Calculated properties

Task: estimate the DFT-r2SCAN result for Y3InN4 [R-3m].
Answer: lattice constant a 3.443 Å, lattice constant c 33.05 Å, density 6.425 g/cm³, mean distance to the nearest neighbour 2.411 Å, shortest distance from Y to its first shell of neighbours 2.399 Å and longest distance from Y to its first shell of neighbours 2.445 Å

Task: estimate the PET-OMat-S (machine-learned potential) result for FeMn3Zn4 [P4/mmm] (remark: without LO-TO splitting).
Answer: highest zone-center phonon 255 cm-1

Q: What does MACE-MPA-0 (machine-learned potential) give for Pb3Zr2TiO9 [Pm]?
A: The volume is 14.7 Å³/atom.

Task: estimate the DFT-r2SCAN result for ThO2 [Fm-3m] (-1% biaxial strain in the (001) plane).
Answer: volume 14.4 Å³/atom
As measured, unstrained ThO2 (Fm-3m) has a volume of 14.63 Å³/atom (diffraction).

Q: What does PBE+D3(BJ) give for WMoS2Se2 [P-3m1]?
A: The electron effective mass is 0.64 m_e.

Q: What does DFT-PBEsol give for Ti2NbVN4 [R3m] (-3% biaxial strain in the (10-10) plane)?
A: The lattice constant a is 3.015 Å, the lattice constant c is 28.45 Å, the density is 6.770 g/cm³, the mean distance to the nearest neighbour is 2.054 Å, the shortest distance from N to its first shell of neighbours is 2.016 Å and the longest distance from N to its first shell of neighbours is 2.161 Å.

Q: What does AM05 give for defect chalcopyrite ZnGa2S4 [I-4] (-2% biaxial strain in the (001) plane)?
A: The electron effective mass is 0.23 m_e.

Task: estimate the MACE-MPA-0 (machine-learned potential) result for LuNbO4 [P2/c].
Answer: shear modulus (Hill average) 61.40 GPa, Young's modulus (Hill average) 161.9 GPa, Poisson's ratio (Hill average) 0.318, longitudinal speed of sound in a polycrystal 5.498 km/s, transverse speed of sound in a polycrystal 2.841 km/s and elastic Debye temperature 412.8 K

Task: estimate the PET-OMat-S (machine-learned potential) result for In4Ga3P7 [R3m].
Answer: lowest optical phonon at the zone centre (negative if imaginary) 32.97 cm⁻¹

Task: estimate the DFT-r2SCAN result for Rb2KBiF6 [Fm-3m].
Answer: electron effective mass 2.56 m_e

Q: What does DFT (LDA) give for Ni2Cu3Al5 [P4/mmm] (strained +3% in shear between [001] and [100])?
A: The density of states within about 0.2 eV of the Fermi level is 0.211 states/eV per atom, the energy relative to the unstrained cell is 4.038 meV/atom and the shear stress is 3.627 GPa.

Task: estimate the DFT-PBE result for AlWCo6 [P-6m2].
Answer: density of states within about 0.2 eV of the Fermi level 1.123 states/eV per atom, spin polarisation near the Fermi level -58.50 % and largest spin moment on one atom 1.040 μB

Task: estimate the DFT-PBEsol result for ordered Ta0.5Nb0.5Bi [Pc].
Answer: formation energy 0.38 eV/atom

Q: What does PET-MAD-S 1.6 (machine-learned potential) give for ordered KCl0.75Br0.25 [R-3m]?
A: The formation energy is -2.22 eV/atom.

Task: estimate the DFT-PBEsol result for Fe3Co4Ni2Sn3 [P-3m1].
Answer: density of states within about 0.4 eV of the Fermi level 0.953 states/eV per atom, spin polarisation near the Fermi level -54.48 % and largest spin moment on one atom 2.904 μB

Task: estimate the DFT-PBE result for CuSnP2 [I-42d].
Answer: theoretical band gap 0.00 eV